DFT results

1. ZnO2 (space group Pa-3, No. 205), biaxial ε_∥ = +3%, (001) plane: LDA (VWN) computed band gap 2.07 eV [measured: ZnO2 (Pa-3): band gap 4.5 eV (nanostructure, optical measurement)]
2. Cd4HgSSe4 (space group R3m): HSE06 computed band gap 0.95 eV
3. ZrMoSi (space group Fmmm): HSE06 computed band gap 0.00 eV
4. Ti4InMgC2 (space group P-6m2, No. 187): PBEsol computed band gap 0.00 eV
5. ordered Sc0.5Al0.5N (space group P3m1, No. 156), uniaxial strain ε = -2.25% along [11-20]: r2SCAN computed band gap 3.46 eV
6. Al2AsPSe8 (space group C2, No. 5): HSE06+D3(BJ) computed band gap 1.64 eV
7. VW2 (space group I4/mmm), +3% shear strain between [001] and [110]: HSE06 computed band gap 0.00 eV
8. SrCdF4 (space group Cmc21): WC (remark: doubtful: it relaxed to a cell whose proportions differ from the given one's by over 8%) computed band gap 3.52 eV
9. rutile SnO2 (space group P42/mnm), +1.5% biaxial strain in the (100) plane: vdW-DF-C09 computed band gap 0.38 eV [measured: unstrained SnO2 (rutile, P42/mnm): band gap 3.7 eV (0 K)]
10. Mg3N2 (space group R-3c, No. 167), uniaxial strain ε = +0.5% along [0001]: PBEsol computed band gap 1.23 eV [measured: unstrained Mg3N2 (Ia-3): band gap 2.8 eV]
11. Zn2Ga2Sn2BiSb5 (space group C2, No. 5): PBEsol computed band gap 0.00 eV
12. Cd2ThS4 (space group Cmmm, No. 65): HSE06 computed band gap 1.06 eV
13. Cs3Ag3As2 (space group R-3m, No. 166): PBEsol computed band gap 1.36 eV
14. Nb2Ru (space group P-3m1, No. 164), at 2 GPa: MS0 computed band gap 0.00 eV
15. Ti2Ta (space group Cmcm, No. 63): HSEsol+SOC computed band gap 0.00 eV
16. Pb4CdTe5 (space group I4/mmm, No. 139): HSE06 computed band gap 0.66 eV